Computed values

ordered W$_{0.5}$Mo$_{0.5}$O$_3$ [P2$_1$/m], -0.8% uniaxial strain parallel to [010] by PBE => calculated VBM–CBM gap 1.1 eV
ordered InP$_{0.2}$Sb$_{0.8}$ [R3m] by PET-OMat-S (machine-learned potential) (remark: without LO-TO splitting) => highest optical phonon frequency at Γ 281 1/cm
Zn$_2$SnGeO$_6$ [R3], (10$\bar{1}$0) in-plane biaxial strain of +3% by PBE => E$_{strain}$ 17.39 meV per atom, half-trace of the in-plane stress tensor (compression negative) 8.479 GPa
GaAlNAs [P3m1], same cell size and shape as GaAlNP by PBEsol => density of states within about 0.2 eV of the Fermi energy 0.069 states/eV per atom
ordered Hg$_{0.5}$Zn$_{0.5}$S [P3m1] by Stillinger-Weber (force field) => average volume per atom 22 Å3/atom
tungsten mononitride [P6$_3$mc] by PBEsol (remark: without LO-TO splitting) => highest optical phonon frequency at Γ 730 1/cm
θ-Ni2Si [P63/mmc] by PBEsol => density of states within about 0.2 eV of the Fermi energy 0.586 states/eV per atom
LiCu$_2$NiF$_7$ [C2/c] by PBE+U => average volume per atom 12 Å3/atom
AuCu3-type lanthanum tristannide by PET-MAD-S 1.6 (machine-learned potential) => average volume per atom 27 Å3/atom; vs measured: volume = 27.34 Å³/atom (diffraction)
ordered InP$_{0.5}$As$_{0.5}$ [Cm], (001) in-plane biaxial strain of -0.8% by PBEsol => longest As bond length in the first coordination shell 2.627 Å, strain along the (001) plane normal 0.489 %
W3MoS8 [P-6m2], +4.5% biaxial strain in the (0001) plane by HSE06@PBE => calculated VBM–CBM gap 0.7 eV; vs measured: Mo0.25W0.75S2 (alloy, P63/mmc): band gap = 2.27 eV (1 layer, 300 K, scanning tunnelling spectroscopy)
indium mononitride, (11$\bar{2}$0) in-plane biaxial strain of +0.5% by PW91 => average volume per atom 17 Å3/atom; vs measured: unstrained InN (P63mc): volume = 15.39 Å³/atom (diffraction)